formula; space group; method; cell volume per atom [Å³/atom]; observed
LiCrTiO4 (lithium chromium titanate); Imma, orthorhombic; r2SCAN; 10.2; -
Bi1 Gd2 N1; P4/nmm, tetragonal; r2SCAN; 24.2; -
Ge2 Hf5 Si2; Cmce, orthorhombic; r2SCAN; 18.5; -
Ca2MgZn2; Immm; r2SCAN; 25.0; -
ZnIn2As2Se; Imm2; r2SCAN; 26.6; -
orthorhombic nickel arsenate; -; r2SCAN+U; 10.5; volume 10.51 Å³/atom (diffraction)
K2TeO3 (potassium tellurite); P-3, trigonal; HSE06; 20.6; volume 20.11 Å³/atom (diffraction)
Mn3GaN (manganese gallium nitride); Pm-3m, cubic; r2SCAN; 12.7; volume 11.85 Å³/atom (diffraction)
ScHf4TaGe4; P4/m; r2SCAN; 18.4; -
MgB2O4; P21/c; r2SCAN; 7.9; -
Ag3 Pd6 Sb1; C2/m, monoclinic; r2SCAN; 16.1; -
InAl7Ge8O28; P1; HSE06; 11.8; -
Cd3 Cu1 Hg8 Te12; P1, triclinic; r2SCAN+rVV10; 33.6; -
Ag1 As16 Ba12 Na15; Cm, monoclinic; r2SCAN+rVV10; 27.3; -
Ag1 Al1 S1 Se1; Cc, monoclinic; r2SCANh; 22.8; -
Cd2 Mn3 O8; C2/m, monoclinic; r2SCAN; 11.2; volume 11.22 Å³/atom (diffraction)